Q: What does rev-vdW-DF2 give for MnP-type IrSi in Pnma?
A: The V/N is 14.3 Å3/atom.
Measurements on it find a volume of 13.99 Å³/atom (diffraction).

Task: estimate the r2SCAN0 result for KAsSe2 in Cc, #9.
Answer: V/N 31.9 Å3/atom
As measured, KAsSe2 (P1) has a volume of 30.79 Å³/atom (diffraction).

Task: estimate the DFT-r2SCAN result for LaCoGe3 in I4mm.
Answer: V/N 18.6 Å3/atom
In experiments on it, the volume is 18.67 Å³/atom (diffraction).

Q: What does revTPSS give for BaCuTeF in P4/nmm, #129?
A: The V/N is 22.5 Å3/atom.